Calculated properties

With DFT-PBEsol, we obtain for Mg4CdZnSe6 (P2/m) a shear sound speed (polycrystalline) of 2.769 km s⁻¹ and an elastic Debye temperature θ<sub>D</sub> of 335.7 K.
Calculations on Al<sub>2</sub>Cu<sub>2</sub>Ti (I4/mmm) with rev-vdW-DF2 yield a mean atomic volume of 14 Å³ per atom.
Calculations on sodium metaaluminate (I-42d) with HSE06+BSE yield an E<sub>b</sub>^exc of the direct-exciton ground state of 0.904 eV and an index of refraction n at a wavelength of 589 nm accounting for electron-hole attraction of 1.715. In experiments on NaAlO2 (Pna21), the refractive index is 1.566 (at 589 nm).
Calculations on K<sub>3</sub>Rb<sub>3</sub>OS<sub>2</sub> (Fmm2) with DFT-PBEsol yield a mean atomic volume of 28 Å³ per atom.
Calculations on arsenic(III) selenide (P-3m1) with MACE-MPA-0+D3(BJ) (machine-learned potential) yield a lowest zone-centre optic mode frequency (negative when imaginary) of 70.53 cm⁻¹.
Calculations on Cd4HgSTe4 (R3m) with DFT-PBEsol yield a lowest zone-centre optic mode frequency (negative when imaginary) of 18.47 cm⁻¹.
With WC, we obtain for ZnAuZrMg (F-43m) (in the unit cell of MgZrAuAg) a lowest zone-centre optic mode frequency (negative when imaginary) of 100.5 cm⁻¹.
Calculations on ZnAgAsO<sub>4</sub> (I-4) ((001)-plane biaxial strain: +1.5%) with DFT-r2SCAN yield a static dielectric constant of 8.
With MS-PBEl, we obtain for SrAs2Se4 (P1) a m<sub>e</sub>* of 0.39 m0.
Calculations on As2S3 (Pnma) with PET-OMat-S+D3(BJ) (machine-learned potential) yield a lowest zone-centre optic mode frequency (negative when imaginary) of 15.43 cm⁻¹.
With DFT-r2SCAN, we obtain for gallium antimonide-I ((001)-plane biaxial strain: +2%) a ρ of 5.396 g/cm^3, an average nearest-neighbor distance ⟨d<sub>NN</sub>⟩ of 2.676 Å, a minimum first-shell coordination distance d<sub>min</sub> of Ga of 2.676 Å, a largest Ga–ligand distance in the first coordination shell of 2.676 Å and a strain component in the direction normal to (001) of -1.723 %. Measurements on unstrained GaSb (sphalerite, F-43m) find a density of 5.619 g/cm³.
Calculations on Al<sub>2</sub>GaN<sub>3</sub> (Imm2) with DFT-HSE06 yield a calculated minimum direct energy gap of 4.615 eV. Experiment gives Al2GaN3 (alloy, P63mc) a band gap of 4.87 eV (film, optical transmittance and reflectance).
Calculations on Mo<sub>3</sub>Ru<sub>2</sub>N<sub>5</sub> (P-6m2) with DFT-PBEsol yield a mean density of states in a window of roughly ±0.2 eV centred on E<sub>F</sub> of 0.627 states/eV per atom.
With DFT-PBEsol, we obtain for Ce4Mn4SiGe3 (I4mm) a mean atomic volume of 18 Å³ per atom.
With DFT (LDA), we obtain for ordered TiPtSi<sub>0.25</sub>Ge<sub>0.75</sub> (P-43m) a formation energy per atom of -0.9 eV atom⁻¹.
Calculations on Ga<sub>6</sub>InAs<sub>4</sub>Sb<sub>3</sub> (Cm) with DFT-PBEsol yield a lowest zone-centre optic mode frequency (negative when imaginary) of 35.87 cm⁻¹.